TiRhCu [C2/c], (010) in-plane biaxial strain of +3% / r2SCAN / mean atomic volume 14 A^3/atom
FeCo₃Cu₂ [P2/m] / PBEsol / theoretical density 9.178 g/cc / average nearest-neighbor distance 2.448 Å / a-axis length 4.358 Å / cell length b 2.455 Å / lattice parameter c 6.087 Å / lattice parameter β (conventional cell) 91.37 deg
Sn₂Si₃C₃ [Pm], +1% biaxial (100) strain at constant perpendicular cell length / optB88-vdW / DOS within ~0.2 eV of EF 0.190 states/eV per atom
TiNiCuAl [F-43m], (001) in-plane biaxial strain of +1% / SCAN+rVV10 / DOS within ~0.2 eV of EF 0.482 states/eV per atom / average electron speed at the Fermi level 3.402 10⁵ m/s / strain energy 1.494 meV per atom / mean biaxial stress (tension positive) 1.938 GPa
Pb₂Sn₂ZnTe₅ [P3m1] / HSE06 / mean atomic volume 33 A^3/atom
Ga5PAs4 [I-4] / GW (G0W0 from HSE06) / theoretical minimum direct band gap 1.976 eV; vs lab value: GaP0.2As0.8 (alloy, F-43m): band gap 1.65 eV (300 K, direct, electroreflectance)
GaAlN2 [R-3m], +1.5% uniaxial strain along [0001] / PBEsol / theoretical minimum direct band gap 2.315 eV
1T-VS₂ [P-3m1], [11-20], [0001] shear strain component = +3.38% / LDA / magnetic moment 0.0 μB per atom
Ge2TeSe4S2 [C2], -1% uniaxial strain along [010] / r2SCAN+rVV10 / lowest zone-center optical phonon frequency (negative if imaginary) 64.84 cm-1
ZrPb₂ [P2₁/m] / LDA / DOS within ~0.4 eV of EF 0.442 states/eV per atom
LaPtSn [P-6m2] / HSEsol / mean atomic volume 24 A^3/atom; vs lab value: LaPtSn (Pnma): volume 23.63 Å³/atom (diffraction)
CaHOF [R3m] / SevenNet-l3i5 (machine-learned potential) (remark: without LO-TO splitting) / highest phonon wavenumber at q = 0 (without LO–TO splitting) 3518 cm-1
Ba₃CdN₂O [P4/mmm] / SevenNet-0 (machine-learned potential) / bulk modulus B 50 GPa
AgHg₂AlSe₄ [I-42m] / SevenNet-l3i5 (machine-learned potential) / Hill-averaged shear modulus GH 13.66 GPa / VRH Young's modulus 37.24 GPa / c11 58.96 GPa / c12 39.93 GPa / c13 39.60 GPa / c33 53.41 GPa
SnBi₄S₇ [P-3m1] / rVV10 (remark: without LO-TO splitting) / highest phonon wavenumber at q = 0 (without LO–TO splitting) 249 cm-1
Ta₃WAs₄ [C2] / PET-OMAD-S (machine-learned potential) / lowest zone-center optical phonon frequency (negative if imaginary) 90.25 cm-1